Calculated properties

Task: estimate the PET-OMat-S (machine-learned potential) result for MoRh3Al2 in P4/mmm.
Answer: volume per atom 14 Å³/atom

Task: estimate the DFT (r2SCAN) result for Ag2PdSn in P-6m2.
Answer: length of lattice vector a 3.056 Å and cell length c 9.291 Å

Task: estimate the PET-OMat-S (machine-learned potential) result for a Pb dopant on a Na site (Pb_Na) in ordered Cs0.5Rb0.5NaS in P4mm (1/8 substitution) (remark: doubtful: it relaxed to a cell whose proportions differ from the given one's by over 8%).
Answer: substitution energy 2.3 eV

Q: What does HISS+SOC give for a TaNb2W3(110) slab in P4/mmm (slab thickness = 9.1 Å)?
A: The workfunction is 4.9 eV.

Q: What does r2SCAN+D3(BJ)-ATM+SOC give for neutral P on the B site (P_B) in InBPAs in Pmm2 (32-atom supercell)?
A: The electronic density of states near the Fermi level (within about 0.4 eV) is 0.117 states/eV per atom.

Task: estimate the DFT (PBEsol) result for Li2CdGeS4 in Fmm2 (remark: doubtful: it relaxed to a cell whose proportions differ from the given one's by over 8%).
Answer: calculated band gap 2.2 eV
Experiment gives Li2CdGeS4 (Pmn21) an optical gap of 3.15 eV (powder, direct, diffuse reflectance).

Task: estimate the PET-MAD-S 1.6 (machine-learned potential) result for Ta3Ga2N in P4_132.
Answer: E_form -0.6 eV/atom

Q: What does SevenNet-0 (machine-learned potential) give for La2Y4Sn3N2 in I-4m2?
A: The volume per atom is 27 Å³/atom.

Task: estimate the DD-RSH-CAM result for fergusonite LaNbO4 in C2/c.
Answer: calculated largest spacing between adjacent energy levels near the Fermi level 6.771 eV and calculated E_LUMO − E_HOMO 6.771 eV
When LaNbO4 (C2/c) is measured, the optical gap is 4.35 eV (from a fit that allows for excitons, at an unstated temperature, by diffuse reflectance, on a powder).

Q: What does DFT (r2SCAN) give for a neutral Sb vacancy (V_Sb) (site 2 of 2) in Ga6P3AsSb2 in P3m1 (36-atom supercell) (remark: doubtful: two programs disagree under PBEsol)?
A: The net spin magnetisation per cell is 0.369 Bohr magnetons.

Q: What does HISS give for a WAlO4(001) slab in P2_1/c (slab thickness = 10.0 Å) (remark: doubtful: it includes the strain energy of another functional's geometry)?
A: The surface formation energy is 1.3 J/m^2.

Task: estimate the vdW-DF2 result for Bi substituting for Ge in alpha-PbO2-type GeO2 in Pbcn (1 in 8).
Answer: substitution energy 2.8 eV

Task: estimate the DD-r2SCANH result for neutral As on the Al site (As_Al) (site 2 of 2) in ordered AlAs0.25Sb0.75 in I-42m (32-atom supercell).
Answer: calculated largest spacing between adjacent energy levels near the Fermi level 0.628 eV and calculated E_LUMO − E_HOMO 0.628 eV

Task: estimate the DFT (PBEsol) result for a RbGdTe4(100) slab in P4/nbm (slab thickness = 13.5 Å).
Answer: average nearest-neighbor distance ⟨dNN⟩ 3.004 Å, slab thickness d between the centres of the outermost atoms 12.06 Å and minimum nearest-neighbour distance 2.798 Å

Q: What does DFT (LDA) give for Co2AlGe2 in P-3m1?
A: The electronic density of states near the Fermi level (within about 0.2 eV) is 0.363 states/eV per atom.

Task: estimate the r2SCAN+SOC result for a Pd dopant on a Pt site (Pd_Pt) in Pt2Ag in I4/mmm (1/18 substitution) (remark: doubtful: it includes the strain energy of another functional's geometry).
Answer: substitution energy -0.1 eV

Q: What does hybrid DFT (HSE06) give for Li2CdGeSe3Te in Cm?
A: The volume per atom is 26 Å³/atom.

Task: estimate the MS-B86bl result for a neutral Ir vacancy in IrNi5 in Amm2 (36-atom cell, Ni-rich) (remark: doubtful: it includes the strain energy of another functional's geometry).
Answer: formation energy 1.8 eV

Task: estimate the r2SCAN+SOC result for a neutral Pt vacancy (V_Pt) (site 4 of 4) in NbPt9Zn2 in P4/mmm (24-atom supercell).
Answer: electronic density of states near the Fermi level (within about 0.4 eV) 0.617 states/eV per atom

Q: What does DFT (r2SCAN) give for TiTa4Mn5 in P4/mmm?
A: The volume per atom is 14 Å³/atom.

Q: What does HISS give for the (100) surface of Cs2TcBr4I2 in I4/mmm (3.9 Å film)?
A: The calculated band gap is 0.0 eV.

Task: estimate the DFT (r2SCAN) result for a MoPt(101) slab in P4/mmm (slab thickness = 9.0 Å).
Answer: workfunction 5.0 eV

Q: What does DFT (r2SCAN) give for a Pb2SO4F2(001) slab in C2/c (slab thickness = 16.4 Å)?
A: The IP is 5.9 eV.

Q: What does MACE-MPA-0 (machine-learned potential) give for NbVAu10 in C2/m (remark: not the ground state)?
A: The E_form is 0.0 eV/atom.